{"formula": "orthorhombic Br6Cs2MgPb", "sg": "Pmm2, No. 25", "xc": "r2SCAN+rVV10", "volume [Å³/atom]": 36.1}
{"formula": "cubic perovskite lead titanate", "xc": "MACE-MPA-0 (machine-learned potential)", "volume [Å³/atom]": 12.6, "expt.": "PbTiO3 (P4mm): volume = 12.63 Å³/atom (diffraction)"}
{"formula": "IrO2", "sg": "P42/mnm", "case": "+1% uniaxial strain along [001]", "xc": "LDA", "volume [Å³/atom]": 10.3, "expt.": "unstrained IrO2 (P42/mnm): volume = 10.68 Å³/atom (diffraction)"}
{"formula": "monoclinic CuIn2Sn", "sg": "C2/m, No. 12", "case": "under 0.5 GPa pressure", "xc": "GGA-PBE", "volume [Å³/atom]": 23.6}
{"formula": "NaTaN2", "sg": "R-3m", "case": "+3% biaxial strain in the (0001) plane", "xc": "GGA-PBEsol", "volume [Å³/atom]": 12.4}
{"formula": "zinc-blende mercury selenide", "sg": "F-43m, No. 216", "case": "(001) biaxial strain, ε = +0.75%", "xc": "LDA", "volume [Å³/atom]": 27.9, "expt.": "unstrained HgSe (F-43m): volume = 27.98 Å³/atom (diffraction)"}
{"formula": "Sc3AlO6", "sg": "Cm", "xc": "GGA-PBE", "volume [Å³/atom]": 11.6}
{"formula": "monoclinic Cr3Li3O8Ti", "sg": "C2/m, No. 12", "xc": "PBE+U", "volume [Å³/atom]": 9.9}
{"formula": "spinel germanium nitride", "xc": "LAK", "volume [Å³/atom]": 10.2}
{"formula": "rhombohedral Li2NbO6Ta", "sg": "R-3, No. 148", "case": "(0001) biaxial strain, ε = +3.6%", "xc": "GGA-PBE", "volume [Å³/atom]": 11.4}
{"formula": "triclinic Al2GaInOS5", "sg": "P1, No. 1", "case": "(001) biaxial strain, ε = -1.5%", "xc": "SevenNet-l3i5 (machine-learned potential)", "volume [Å³/atom]": 19.2}
{"formula": "monoclinic AlInN3Sc", "sg": "Cc, No. 9", "xc": "LDA", "volume [Å³/atom]": 12.8}